Simulation summary

LDA predicts that a sheet of 2H-MoTe2 (P63/mmc) (1 layer) (remark: doubtful) has an electron effective mass of 0.57 m₀.
PBEsol gives the Ta₂AsP (010) surface (Imm2, #44) (film thickness 6.8 Å) a work function Φ of 4.8 eV.
PBE predicts that a neutral Cd vacancy (site 4 of 6) in Cd6ZnS7 (P1) (28-atom cell, from the pure elements) (remark: doubtful: it includes the strain energy of another functional's geometry) has an E_form of 3.7 eV.
PBE predicts that Ga substituting for Pt (next to 2 Ge, 2 Ni, 2 Pt and 4 Si) in PtNiGeSi (Pm) (1 in 8) has a D(E) averaged from about 0.4 eV below to about 0.4 eV above EF of 0.374 states/eV per atom.
PBE+D3(BJ) predicts that a vanadium substitutional on tungsten (site 1 of 4) in W₄SSe₇ (P3m1, #156) (on 1 of 12 sublattice sites) (remark: doubtful) has a total spin magnetic moment of the cell of 0.195 Bohr magnetons and a largest on-site spin moment of 0.105 Bohr magnetons.
AM05 predicts that a neutral titanium vacancy in HfTiO₄ (Pc, #7) (24-atom cell, μi = μi(pure element)) (remark: doubtful: it includes the strain energy of another functional's geometry) has an E_form of 15.5 eV.
rev-vdW-DF2 gives PtPdSi₂ (Pmc2₁, #26) (remark: doubtful: it includes the strain energy of another functional's geometry) an E_f of -0.6 eV/atom.
PBE gives La₃Sc (P6₃/mmc, #194) a calculated VBM–CBM gap of 0.0 eV.
RPBE predicts that neutral interstitial lead in Pb₂SnS₂Se (P3m1, #156) (24-atom cell, μi = μi(pure element)) (remark: doubtful: it includes the strain energy of another functional's geometry) has an E_form of 3.7 eV.
BLYP gives the (11-20) surface of ZnSnAsSb (R3m) (10.6 Å film) an IP of 4.6 eV.
PBE+D3(BJ) gives an isolated sheet of NbS₂Cl₂ (C2/m, #12) (thickness of 2 layers) an IP of 5.5 eV.
PBEsol predicts that a neutral iridium vacancy in HfIr₃ (Pm3̄m, #221) (in the hafnium-rich limit, using a cell of 32 atoms) has an E_form of 2.1 eV.
MACE-MPA-0 (machine-learned potential) predicts that GdSc₂InO₆ (P3̄m1, #164) (remark: doubtful: the cell and its end members may not have kept one structure) has a mixing energy relative to GdScO₃ and ScInO₃ in the P3̄m1 structure of 8.466 meV per atom.
PBEsol predicts that the (11-20) surface of GaAlN2 (P3m1) (9.4 Å film) has an E_surf of 2.1 J/m².
PET-OMAD-S (machine-learned potential) predicts that InGaAl₄P₆ (C222, #21) has a Voigt–Reuss–Hill shear modulus of 39.65 GPa, a VRH-averaged elastic modulus E of 101.9 GPa, a max. Γ phonon freq. (computed cell) of 431.8 cm^-1, a mixing energy relative to GaAl₂P₃ and InAl₂P₃ in the I4̄m2 structure of 0.922 meV per atom, a Hill-averaged Poisson ratio of 0.285 and an estimated Vickers hardness (empirical correlation) of 5.987 GPa.
MACE-MPA-0+D3(BJ) (machine-learned potential) predicts that Be₃ZnSTe₂Se (Cm, #8) has a Voigt–Reuss–Hill shear modulus of 36.01 GPa, a VRH-averaged elastic modulus E of 92.59 GPa, a max. Γ phonon freq. (computed cell) of 551.4 cm^-1 and a mixing energy relative to Be₃ZnSSe₃ and Be₃ZnSTe₃ in the R3m structure of 29.48 meV per atom.
PBE+D3(BJ) predicts that a neutral potassium vacancy in KLaO₂ (R3̄m, #166) (calculated in a cell of 28 atoms) has a total spin magnetic moment of the cell of 1 Bohr magnetons and a largest on-site spin moment of 0.118 Bohr magnetons.
r2SCAN+D4 gives Cu substituting for Mg (site 3 of 3) in Mg2ZnO3 (P-3m1) (1 in 16) a total spin magnetic moment of the cell of 1 Bohr magnetons and a largest on-site spin moment of 0.620 Bohr magnetons.
rev-vdW-DF2 predicts that a neutral Ge vacancy (site 3 of 5) in Ge5Si2C (P3m1) (32-atom cell) has a D(E) averaged from about 0.4 eV below to about 0.4 eV above EF of 0.183 states/eV per atom.
PBEsol predicts that a neutral Ta vacancy in C15 TaV2 (Fd-3m) (24-atom cell, Ta-rich) has an E_form of 5.7 eV.
LDA predicts that the (110) surface of K2Se3 (Cmc21) (6.0 Å film) has a CBM depth below vacuum of 3.1 eV.
LDA predicts that Sr₃Ca₅ (I4/mmm, #139) has an E_f of 0.0 eV/atom.
vdW-DF-cx predicts that a lead substitutional on aluminum (site 2 of 3) in Al₃GaO₆ (R3, #146) (on 1 of 12 sublattice sites) (remark: doubtful: it includes the strain energy of another functional's geometry) has a substitution energy E_sub of 8.3 eV.
PBE predicts that a neutral cobalt vacancy in SrCo₂As₂ (I4/mmm, #139) (25-atom cell, μi = μi(pure element)) (remark: doubtful: it includes the strain energy of another functional's geometry) has an E_form of 0.1 eV.
HSE06@PBE predicts that WMoS₄ (Cm, #8) has a calculated VBM–CBM gap of 1.5 eV. Experimentally, WMoS4 (alloy, P63/mmc) has a band gap of 1.4 eV (photoluminescence at ambient conditions).
GFN1-xTB (tight binding) predicts that an arsenic substitutional on selenium in NbWS₃Se (P3m1, #156) (As doping level: 11.1%) has a D(E) averaged from about 0.4 eV below to about 0.4 eV above EF of 0.629 states/eV per atom.
r²SCAN gives a sheet of AlTaTe4 a work function Φ of 4.9 eV.
r²SCAN predicts that the NaNO₂ (110) surface (Imm2, #44) (film thickness 8.9 Å) has an E_surf of 0.2 J/m².
revPBE predicts that MnCo₃Pt₂Ni₂ (C2/m, #12) has a magnetic moment of 1.3 μB per atom.
LDA predicts that the (11-20) surface of AgAl (P-6m2) (7.4 Å film) has a work function Φ of 4.4 eV.
PBEsol predicts that the D022 NbPd₃ (100) surface (film thickness 3.9 Å) has an E_surf of 2.3 J/m².
PET-OMat-S (machine-learned potential) gives a neutral silicon vacancy (site 1 of 4) in SnSi₄C₅ (R3m, #160) (40-atom cell, μi = μi(pure element)) an E_form of 6.9 eV.